HfCaO in Cmcm; r2SCAN meta-GGA (remark: the magnetic order is undecided); net magnetization 0.01 μB/atom
Y$_{2}$BaS$_{4}$ in Cmcm; r2SCAN meta-GGA; theoretical density 4.05 g/cc; cohesive energy per atom 5.62 eV/atom; vs lab value: Y2BaS4 (CaFe2O4 type, Pnma): density = 4.1 g/cm³ (pycnometry)
CoPd5Si2 in P-4, (110) surface; r2SCAN meta-GGA; WF 4.95 eV
AlIn$_{5}$O$_{4}$ in P4/nmm; r2SCAN meta-GGA; net magnetization 0.00 μB/atom
Ti$_{3}$AlS$_{6}$ in P$\bar{1}$; r2SCAN meta-GGA; B$_{0}$ 73 GPa
HfScMnCu$_{3}$O$_{6}$ in P6$_{3}$22, transition: Néel; HSE06 fit to orders; mean-field Néel temperature T_N from HSE06 energy mapping 1 K; Curie–Weiss temperature Θ$_{CW}$ from a spin-model fit to HSE06 energies of magnetic orders 0.0 K; magnon bandwidth from HSE06 energy mapping 0.000 meV; magnon velocity from HSE06 energy mapping 0.0 km s⁻¹
PtY$_{2}$O$_{5}$ in Pnma; r2SCAN meta-GGA; net magnetization 0.00 μB/atom
Be$_{8}$MgC$_{3}$N$_{2}$ in P$\bar{3}$m1; r2SCAN meta-GGA; theoretical density 2.70 g/cc; energy above the lowest-energy combination of other phases 9 meV/atom; cohesive energy per atom 5.22 eV/atom
CoFe$_{4}$B$_{3}$ in I4/mcm, (102) face; DFT (PBEsol); surface energy σ 2.94 J/m²
BiZn$_{3}$ in P$\bar{1}$; r2SCAN+rVV10; formation energy 0.01 eV/atom
Mo$_{2}$Zn$_{3}$N$_{4}$ in P3m1; r2SCAN meta-GGA; formation energy -0.33 eV/atom
Cu$_{2}$As in P6$_{3}$/mmc; r2SCAN+rVV10; average volume per atom 15.2 Å³/atom; vs lab value: Cu2As (P4/nmm): volume = 14.21 Å³/atom (diffraction)